compound & symmetry & system & method & remark & result & experiment \\
\hline
Ag2HgSiSe3Te & Cm, No. 8 & (0 1 0) surface plane, thickness t = 8.3 Å & PET-OMAD-S (machine-learned potential) & - & surface energy γ 0.27 J/m² & - \\
Ag3PTe4 & Pmn21, No. 31 & (1 0 0) surface plane, thickness t = 4.3 Å & HSE03 & doubtful: it includes the strain energy of another functional's geometry & surface energy γ 0.31 J/m² & - \\
PtV2Te6 & - & freestanding sheet & DFT-r2SCAN & - & work function φ 5.13 eV & - \\
BaCuSi & P4/nmm & (100) surface, 4.2 Å film & r²SCAN+SOC & doubtful & density of states within about 0.2 eV of the Fermi energy 0.534 states/eV per atom & - \\
SnS2 & R-3m & sheet, 2 layers & HSE06+D3 & - & IP 7.38 eV & SnS2 (P-3m1): ionisation energy = 6.54 eV \\
MgZn5O6 & C2/m, No. 12 & neutral Mg-on-Zn antisite defect (site 1 of 3), relative to the pure elements, supercell of 36 atoms & DFT-PBEsol & - & formation energy E_f -2.86 eV & - \\
Ba5Bi2O2 & C2/m, No. 12 & - & DFT-HSE06 & - & a-axis length 14.30 angstrom; b lattice parameter 5.624 angstrom; unit-cell parameter c 8.130 angstrom; ρ 5.987 g/cm3; average nearest-neighbor distance ⟨dNN⟩ 2.753 angstrom; conventional-cell β 105.4 deg & - \\
NbSn & Cmcm & (001) surface, 4.4 Å film & DFT-PBEsol & - & density of states within about 0.2 eV of the Fermi energy 1.039 states/eV per atom & - \\
ZrGe & Pnma, No. 62 & (0 0 1) surface plane, thickness t = 10.7 Å & DFT-r2SCAN & - & work function φ 3.76 eV & - \\
Mg4MoW3N8 & Imm2 & - & OFR2 & doubtful: it includes the strain energy of another functional's geometry & formation energy referenced to the P63/mmc phases of MgMoN2 and MgWN2 -1.548 meV atom⁻¹ & - \\
YZnSbO & P4/nmm, No. 129 & (1 0 0) surface plane, thickness t = 6.1 Å & BEEF-vdW & doubtful & work function φ 3.33 eV & - \\
La2WMoC3 & Cm, No. 8 & B atom occupying a C lattice site (next to 1 Mo and 1 W), 16.7% B doping & DFT-PBEsol & - & density of states within about 0.4 eV of the Fermi energy 0.528 states/eV per atom & - \\
β-AgGaO2 & - & (0 1 0) surface plane, thickness t = 14.2 Å & DFT-HSE06 & - & theoretical minimum direct band gap 1.933 eV & bulk AgGaO2 (Pna21): band gap = 2.19 eV (powder) \\
K2BeO2 & P21/c & (010) surface, 8.6 Å film & DFT-PBEsol & - & average nearest-neighbor distance ⟨dNN⟩ 1.927 angstrom; distance between the top and bottom atomic planes of the slab 7.351 angstrom; smallest interatomic separation 1.486 angstrom & - \\
CsKSiF6 & F-43m & - & DFT (LDA) & - & electron effective mass m* 0.56 m₀ & - \\
Sr2AgGa4Ge3 & C222, No. 21 & Si atom occupying a Ge lattice site (4-fold site), 1-in-9 replacement & SOGGA & - & substitutional energy 0.24 eV & - \\